DFT results

With PBEsol, we obtain for a Bi-on-Te substitution (next to 3 Pb and 3 Sn) in triclinic Pb$_3$Sn$_2$HgTe$_6$ (P$\bar{1}$, No. 2) (1 of 18 replaced) a lattice constant a of 4.462 Å, a lattice constant b of 8.889 Å, a lattice constant c of 10.02 Å, a mean distance from the doped site to its 6 nearest neighbours of 3.151 Å and a change in volume per atom of -0.263 %.

Calculations on a Cr-on-Pt substitution in L10 NiPt (1 of 16 replaced) with PBEsol (remark: doubtful) yield a lattice constant a of 2.672 Å, a lattice constant c of 3.560 Å, a mean distance from the doped site to its 12 nearest neighbours of 2.575 Å and a change in volume per atom of -1.009 %.

With r2SCAN, we obtain for a Na-on-Ga substitution in chalcopyrite AgGaS$_2$ (I$\bar{4}$2d, No. 122) (1 of 10 replaced) a lattice constant a of 5.732 Å, a lattice constant c of 10.64 Å, a mean distance from the doped site to its 4 nearest neighbours of 2.609 Å and a change in volume per atom of 1.499 %.

Measurements on AgInSe2 (R-3m) find a = 3.947, c = 19.884 Å (α-NaFeO2 type, 300 K, high-pressure phase, metastable at 1 bar). With r2SCAN, we obtain for rhombohedral AgInSe$_2$ (R$\bar{3}$m, No. 166) a lattice constant a of 3.963 Å and a lattice constant c of 19.90 Å.

Calculations on P substituting for B in Ru7B3 (P63mc) (8.33% P) with r2SCAN yield a lattice constant a of 7.505 Å, a lattice constant c of 4.730 Å, a mean distance from the doped site to its 6 nearest neighbours of 2.266 Å and a change in volume per atom of 1.495 %.

With r2SCAN, we obtain for orthorhombic Nb$_5$B$_2$P (Fmmm, No. 69) a lattice constant a of 8.774 Å, a lattice constant b of 8.775 Å and a lattice constant c of 11.53 Å.

With r2SCAN, we obtain for a Cu-on-Pd substitution (next to 7 Ga, 1 Hf and 6 Pd) in trigonal HfPd$_3$Ga$_2$ (P$\bar{3}$m1, No. 164) (1 of 18 replaced) a lattice constant a of 4.427 Å, a lattice constant c of 11.10 Å, a mean distance from the doped site to its 14 nearest neighbours of 2.853 Å and a change in volume per atom of -0.155 %.

With PBEsol, we obtain for CoAgAl3 (P3m1) a lattice constant a of 4.139 Å and a lattice constant c of 5.094 Å.

Calculations on hexagonal LaPt$_4$Ga$_6$ (P$\bar{6}$m2, No. 187) with r2SCAN yield a lattice constant a of 7.372 Å and a lattice constant c of 4.042 Å.

With HSE06, we obtain for Rb3NaAu2Bi2 (Pm) a lattice constant a of 6.526 Å, a lattice constant b of 6.799 Å, a lattice constant c of 7.042 Å, a density of 6.087 g/cm³, a mean distance to the nearest neighbour of 3.169 Å and a mean distance from Bi to its 2 nearest neighbours of 2.745 Å.

Calculations on trigonal MgHgBeS$_3$ (P3m1, No. 156) with r2SCAN yield a lattice constant a of 3.868 Å, a lattice constant c of 9.661 Å, a density of 4.379 g/cm³, a mean distance to the nearest neighbour of 2.289 Å and a shortest distance between two atoms of 2.055 Å.

Experiment gives CaC2N2S2 (C2/c) a = 9.617, b = 6.424, c = 7.872 Å (single crystal, single-crystal diffraction, on the paper's own axes). Calculations on CaC2N2S2 (C2/c) with r2SCAN yield a lattice constant a of 9.755 Å, a lattice constant b of 6.403 Å, a lattice constant c of 7.760 Å, a density of 2.141 g/cm³, a mean distance to the nearest neighbour of 1.498 Å and a β of the conventional cell of 90.36 °.

Calculations on Sb_S in CsIrS₂ (P6₃/mmc) (1 in every 16 substituted) with r2SCAN yield a lattice constant a of 3.789 Å, a lattice constant c of 14.76 Å, a mean distance from the doped site to its 3 nearest neighbours of 2.560 Å and a change in volume per atom of 2.612 %.

With r2SCAN, we obtain for orthorhombic CrIr$_2$ (Cmcm, No. 63) a lattice constant a of 2.692 Å, a lattice constant b of 13.91 Å, a lattice constant c of 4.254 Å, a density of 18.20 g/cm³, a mean distance to the nearest neighbour of 2.627 Å and a shortest distance between two atoms of 2.621 Å.

Calculations on monoclinic ordered ZrSe$_{0.75}$Te$_{1.25}$ (Pm, No. 6) with r2SCAN+D3(BJ) yield a lattice constant a of 6.582 Å, a lattice constant b of 3.908 Å, a lattice constant c of 13.52 Å, a density of 5.920 g/cm³, a mean distance to the nearest neighbour of 2.772 Å and a β of the conventional cell of 90.21 °.

Calculations on orthorhombic Ti$_2$C (Pnma, No. 62) with r2SCAN yield a lattice constant a of 10.12 Å, a lattice constant b of 3.131 Å, a lattice constant c of 5.016 Å, a density of 4.504 g/cm³, a mean distance to the nearest neighbour of 2.101 Å and a shortest distance between two atoms of 2.099 Å.

Calculations on ScIn4GaN6 (P3) with HSE06 yield a lattice constant a of 6.021 Å and a lattice constant c of 5.549 Å.

Calculations on tetragonal Mn$_3$Co$_5$Ni$_2$ (P4/mmm, No. 123) with PBEsol (remark: not the ground state) yield a lattice constant a of 2.433 Å, a lattice constant c of 17.46 Å, a density of 9.264 g/cm³, a mean distance to the nearest neighbour of 2.418 Å and a shortest distance between two atoms of 2.395 Å.

With r2SCAN, we obtain for CuGa5O8 (F-43m) a lattice constant a of 8.326 Å.

Calculations on Zn substituting for Ga in Ca2Cu3Ga2 (C2/m) (1 in 8) with r2SCAN yield a lattice constant a of 10.73 Å, a lattice constant b of 4.021 Å, a lattice constant c of 6.926 Å, a mean distance from the doped site to its 5 nearest neighbours of 2.484 Å and a change in volume per atom of -0.131 %.

Calculations on G-phase Ti$_6$Co$_7$Al$_{16}$ with r2SCAN yield a lattice constant a of 11.68 Å.

Calculations on a Sb-on-Hg substitution in rhombohedral BeHgS$_2$ (R3m, No. 160) (1 of 13 replaced) with r2SCAN yield a lattice constant a of 3.713 Å, a lattice constant c of 19.82 Å, a mean distance from the doped site to its 4 nearest neighbours of 2.634 Å and a change in volume per atom of 0.419 %.

With r2SCAN, we obtain for a Li-on-Ir substitution in A15 Cr$_3$Ir (1 of 8 replaced) a lattice constant a of 4.594 Å, a mean distance from the doped site to its 12 nearest neighbours of 2.497 Å and a change in volume per atom of -1.126 %.

Calculations on an Al-on-Fe substitution in cubic ZrFe$_4$Au (F$\bar{4}$3m, No. 216) (1 of 16 replaced) with r2SCAN yield a lattice constant a of 6.993 Å, a mean distance from the doped site to its 6 nearest neighbours of 2.504 Å and a change in volume per atom of 0.762 %.